Calculated properties

Within rev-vdW-DF2, SbB2N3 (Amm2) (on the lattice of AlB2N3) is found to have a density of states N(E) averaged over approximately EF ± 0.4 eV of 0.404 states/eV per atom.
Within MACE-MPA-0 (machine-learned potential), Co5Fe8Ni3 (P2/m, #10) (+0.8% biaxial strain in the (001) plane) (remark: doubtful: it relaxed to a cell whose proportions differ from the given one's by over 8%) is found to have a V/N of 12 A^3/atom.
Within rVV10, In2B3As5 (Fmm2) (at 0.5 GPa) is found to have a density of states N(E) averaged over approximately EF ± 0.2 eV of 0.367 states/eV per atom.
O4SiSn (Pc, #7) (+2% biaxial strain in the (001) plane) was studied in LDA, where its calculated band gap Eg equals 2.5 eV.
MoS2Se2W (P-6m2, #187) (-3% biaxial strain in the (0001) plane) was studied in GFN1-xTB (tight binding) (remark: doubtful: it relaxed to a cell whose proportions differ from the given one's by over 8%; without LO-TO splitting), where its highest-frequency Γ mode without LO–TO splitting equals 412 cm-1.
Within GGA-PBEsol, CdHgS2 (P3m1) (P3m1 order with 17% unlike pairs) is found to have a V/N of 25 A^3/atom.
Within AM05, O6RuSr2Zr (P4/mmm, #123) (remark: not the ground state; doubtful) is found to have a density of states N(E) averaged over approximately EF ± 0.2 eV of 0.399 states/eV per atom and a highest spin magnetic moment among all atomic sites of 0.765 Bohr magnetons.
Within PBE+D3(BJ), ZrSnSe4 (P-3m1) (+1.2% biaxial strain in the (0001) plane) is found to have a strain-induced change in total energy of 2.534 meV atom⁻¹ and a direction-averaged in-plane stress σip (positive for tension) of 1.452 GPa.
Within GGA-PBE, GaN2Sc (P3m1, #156) (-1% biaxial strain in the (11-20) plane) is found to have a strain-induced change in total energy of 1.974 meV atom⁻¹ and a direction-averaged in-plane stress σip (positive for tension) of -2.252 GPa.
Within GGA-PBE, AgAl5Ti2 (P2, #3) is found to have a ΔHf of -0.1 eV per atom.
HfS4W (P-3m1, #164) was studied in GGA-PBE (remark: doubtful: it includes the strain energy of another functional's geometry), where its ΔHf equals -1.1 eV per atom.
KY2AgO4 (C2/m) (-2.4% biaxial strain in the (010) plane) was studied in GGA-PBEsol, where its V/N equals 14 A^3/atom.
Within SevenNet-l3i5 (machine-learned potential), K5AgSe3 (P-62m) is found to have a V/N of 37 A^3/atom.
Fe6NiPt (P4/mmm, #123) (-0.5% uniaxial strain along [100]) was studied in EAM (force field), where its V/N equals 12 A^3/atom.
MoP (P-6m2) (at 1.5 GPa) was studied in GGA-PBEsol, where its volumetric change equals -0.637 %.
Within SevenNet-l3i5 (machine-learned potential), C3Nb2Ta (I4/mmm, #139) is found to have a C44 of 118.3 GPa, a Poisson's ratio (Voigt–Reuss–Hill average) of 0.274, a speed of sound (longitudinal, polycrystalline) of 7.311 km s⁻¹, a shear sound speed (polycrystalline) of 4.079 km s⁻¹ and a Debye temperature (elastic) of 601.2 K.
Within SevenNet-l3i5 (machine-learned potential), CdZn2S3 (P3m1) is found to have a C44 of 19.00 GPa.
CuSe (Cmcm, #63) (-1.6% biaxial strain in the (001) plane) was studied in vdW-DF-C09, where its calculated band gap Eg equals 0.0 eV.
cubic perovskite BaO3Zr (-2.25% biaxial strain in the (001) plane, other dimensions held) was studied in HSE06@PBE, where its calculated direct gap Eg,dir equals 5.262 eV. In experiments on unstrained BaO3Zr (cubic perovskite, Pm-3m), the smallest direct gap is 4.86 eV (UV-visible transmittance).
Within rSCAN, CGeSi2 (Cm, #8) (remark: doubtful: the k-mesh, or the interpolation on it, may be too coarse) is found to have a density of states N(E) averaged over approximately EF ± 0.2 eV of 0.099 states/eV per atom.
CoFeMn2 (Pmmm, #47) (+1% biaxial strain in the (001) plane) was studied in LDA, where its magnetic moment per atom equals 1.6 μB per atom.
Within MACE-MPA-0 (machine-learned potential), Fe4PtNi3 (Cmmm) (+1% uniaxial strain along [010]) is found to have a V/N of 12 A^3/atom.
Ag5In4Sn (Cm) (+1% biaxial strain in the (010) plane) was studied in r2SCAN+D3(BJ), where its density of states N(E) averaged over approximately EF ± 0.2 eV equals 0.316 states/eV per atom.
Within LDA, C5Ti8 (R-3m, #166) is found to have a density of states N(E) averaged over approximately EF ± 0.4 eV of 0.479 states/eV per atom.
Within LDA, TaGeSi (I4mm) is found to have a N(EF) of 0.272 states/eV per atom and a mean magnitude of the group velocity on the Fermi surface of 7.893 10⁵ m/s.
NbMo3Se8 (Pmm2) was studied in LDA (remark: doubtful), where its density of states N(E) averaged over approximately EF ± 0.4 eV equals 0.276 states/eV per atom.
Within GGA-PBE, cubic MgO6Pb2Te (+1% biaxial strain in the (001) plane, other dimensions held) is found to have a calculated direct gap Eg,dir of 2.140 eV.
beta-N4Si3 (P63/m, #176) (-1% uniaxial strain along [1-100]) was studied in GGA-PBE, where its calculated band gap Eg equals 4.2 eV. Experiment gives unstrained N4Si3 (amorphous) a band gap of 4.8 eV (photoelectron spectroscopy).
Bi8Te9 (R-3m, #166) (+1% biaxial strain in the (0001) plane) was studied in r2SCAN+D3(BJ), where its strain-induced change in total energy equals 1.424 meV atom⁻¹ and its direction-averaged in-plane stress σip (positive for tension) equals 0.651 GPa.
beta-CdP2 (P43212, #96) was studied in PET-OMat-S (machine-learned potential), where its V/N equals 24 A^3/atom. Experimentally, it has a volume of 23.04 Å³/atom (diffraction).
Within GGA-PBE, B8CaMg (Pmn21, #31) (-1% biaxial strain in the (001) plane) is found to have an a-axis lattice constant of 4.348 Å, a b lattice parameter of 5.360 Å, a lattice parameter c of 7.963 Å, a ρ_calc of 2.699 g/cm³, a mean distance to the closest neighbouring atom of 1.867 Å and a shortest center-to-vertex distance in the B coordination polyhedron of 1.670 Å.
Within GGA-PBEsol, chalcopyrite AlCuSe2 is found to have an a-axis lattice constant of 5.562 Å, a lattice parameter c of 11.04 Å, a ρ_calc of 4.835 g/cm³, a mean distance to the closest neighbouring atom of 2.398 Å, a shortest center-to-vertex distance in the Cu coordination polyhedron of 2.394 Å and a distance from Cu to its farthest first-shell neighbor of 2.394 Å. In experiments on AlCuSe2 (I-42d), a = 5.6, c = 10.9 Å (experimental value quoted from Hahn et al.) and the density is 4.7 g/cm³ (chalcopyrite).